Computed values

DFT-HSE06 predicts that Rb2LiSbCl6 in Fm-3m has a theoretical lowest direct bandgap of 4.19 eV and a theoretical Eg^SOC of 3.51 eV.

DFT-r2SCAN predicts that the (010) surface of gadolinium telluride Gd2Te5 in Cmcm has a work function of 4.97 eV.

DFT-r2SCAN predicts that the titanium molybdenum nitride TiMoN2 in P-6m2 has a ΔEf of -1.17 eV per atom.

DFT-r2SCAN predicts that the Fe-Co compound Fe2Co13 in P-1 has a density ρ of 8.87 g/cm³, a ΔE vs. competing phases of 54 meV atom⁻¹, a cohesion energy of 4.72 eV per atom and a DOS at the Fermi level of 0.66 per eV per atom.

DFT-PBEsol gives the titanium aluminum germanide Ti4AlGe7 in I-4m2 a bulk modulus of 122 GPa.

DFT-r2SCAN predicts that Zn8Ge4Si4SbP15(10-1) in P1 has a surface formation energy of 0.98 J m-2.

the study of adsorption in HSE06 (starting from r2SCAN's structures) gives the (201) surface of Tb-Pd-In compound Tb2Pd2In in P4/mbm an E_ads(H) from HSE06 of -0.49 eV, an E_ads(S) from HSE06 of -2.336 eV and a HSE06 adsorption energy of H relative to that of S of 1.84 eV.

a hydrogen-like model (on r2SCAN+rVV10's band mass) predicts that the Li(i) defect in AgIn2AsS2 in I-4m2 (remark: a hydrogen-like estimate) has a position of the defect's donor level below E_CBM of 0.01 eV and a distance of the deepest charge transition level from the closer band edge of 0.01 eV.

RPA, on RPBE's structures gives the (001) surface of Ho3Ru2Ge3 in Cmcm an E_ads(H) from the RPA of -0.74 eV.

the study of a defect (r2SCAN, along one configuration coordinate) gives the Ir(Cu) defect in Cu2ZnGeTeS3 in Cm a defect emission linewidth (FWHM) at T = 300 K of 0.23 eV and a HR factor of the defect of 5.9.

DFT-r2SCAN predicts that the (110) surface of Ba2HfTiO6 in P4mm has a surface formation energy of 1.18 J m-2.

r2SCAN+rVV10 gives the magnesium manganese tungsten oxide Mg2MnWO6 in R3 a modulus of rigidity of 72 GPa and an E of 185 GPa.

DFT-HSE06 predicts that the barium zirconium tin oxide Ba24ZrSn7O40 in I-4m2 has a theoretical bandgap energy of 3.04 eV.

DFT-HSE06 gives 2H-niobium disulfide a theoretical bandgap energy of 0.53 eV. Experimentally, NbS2 (P63/mmc) has a band gap of 0 eV (2H, a metal, no gap).

r2SCAN+rVV10 predicts that the indium bismuth arsenide In4BiAs3 in P-43m has a ΔEf of -0.24 eV per atom.

DFT-r2SCAN gives the titanium tantalum selenide TiTa2Se4 in C2/m an elongation of the equilibrium crystal shape of 1.02, a particle flatness (Wulff model) of 2.13, a Wulff area ratio A_{hkl}/A_total for the dominant form of 52.8 %, a ⟨γ⟩_Wulff of 0.55 J m-2, a formation energy of a 5 nm nanoparticle of -0.922 eV per atom and a Wadell sphericity of the Wulff polyhedron of 0.78.

r2SCAN+rVV10 predicts that In2S5 in C2/m has a bulk modulus of 36 GPa.

G₀W₀@r2SCAN, with the vacuum from r2SCAN gives the (110) surface of ZnTe in F-43m a G0W0 ionization potential of 6.19 eV and an electron affinity from one-shot GW of 3.62 eV. Experimentally, it has an ionisation energy of 5.76 eV ((110) face). Experimentally, ZnTe (F-43m) has an electron affinity of 3.5 eV (approximate value).

DFT-r2SCAN predicts that the holmium zinc sulfide Ho2ZnS4 in Pnma has a ΔEf of -1.99 eV per atom.

DFT-r2SCAN predicts that the Gd-Ni-Al compound GdNi2Al3 in P6/mmm has a ΔEf of -0.66 eV per atom.

r2SCAN+rVV10 gives aluminum arsenide a ΔEf of -0.61 eV per atom. Experiment gives it a formation enthalpy of -120 kJ/mol (298 K, thermochemical tables).

GW (G₀W₀@r2SCAN) gives clinoenstatite (MgSiO3) in P21/c (start: r²SCAN) a theoretical bandgap energy of 8.43 eV. Measurements on MgSiO3 (enstatite, Pbca) find a band gap of 8.8 eV (300 K, normal-incidence specular reflectance).

MS2 gives SmPt4Al6 in P-6m2 a density ρ of 9.96 g/cm³ and a DOS at the Fermi level of 0.38 per eV per atom.

r2SCAN+rVV10 predicts that the (103) surface of Ba-Au-Zn compound BaAu2Zn2 in I4/mmm has a work function of 3.30 eV.

DFT-r2SCAN gives tungsten dinitride in P6_422 a mh* along the heaviest direction of 1.06 mₑ, a splitting between the top two valence bands at the VBM of 0.02 eV, a smallest separation ΔE_min to the next band for near-edge hole states of 0.00 eV and a magnitude of the exchange splitting of the valence band edge of 0.00 eV.

DFT-r2SCAN predicts that the iron cobalt boride FeCoB2 in P2_1/m has a ΔEf of -0.24 eV per atom.

r2SCAN+U gives the bismuth gallium titanium fluoride BiGa7Ti8F48 in P-1 a V/N of 12.8 Å3/atom.

r2SCAN+rVV10 gives the (111) surface of CoB in Cmcm (no spin) a surface formation energy of 2.63 J m-2.

DFT-HSE06 predicts that Ba2Cu2HfSe5 in C2/m has a theoretical lowest direct bandgap of 1.14 eV, a theoretical Eg^SOC of 0.81 eV, a density ρ of 6.39 g/cm³ and a ΔE vs. competing phases of -2 meV atom⁻¹.

DFT-r2SCAN gives the Ac-Ni-Hg compound Ac2Ni2Hg in Cmmm a net magnetization of 0.00 μB per atom.

DFT-r2SCAN predicts that V2Rh5Ge in P4/mmm has a bulk modulus of 250 GPa.

DFT-r2SCAN predicts that Heusler MgNi2Sb(110) (remark: on (110), N next to Mg, H to Ni) has a r2SCAN NH3* dissociation barrier of 1.08 eV, a r2SCAN E_act for surface dissociation of NH3 (gas-phase initial state) of 0.07 eV, a final-state energy for NH3 dissociation onto adjacent sites (r2SCAN) of -1.52 eV and a r2SCAN TS energy for NH3 dissociation relative to the gas-phase molecule and clean surface of 0.072 eV.